At the DFT-PBEsol level, NiSnSb [Pmn21] shows a bulk modulus K of 91 GPa.

According to DFT (LDA), Ti2Ni [I4/mmm] has a calculated band gap of 0.00 eV.

According to HSEsol, alpha-PbO2-type GeO2 (+1.5% biaxial strain parallel to (001)) has a calculated min. direct gap of 3.692 eV. Measurements on unstrained GeO2 (rutile, P42/mnm) find a band gap of 4.68 eV (10 K, optical absorption).

At the DFT-r2SCAN level, SrO [Pm-3m] shows a calculated band gap of 3.24 eV. Measurements on SrO (phase not stated) find a band gap of 5.7 eV (indirect, approximate).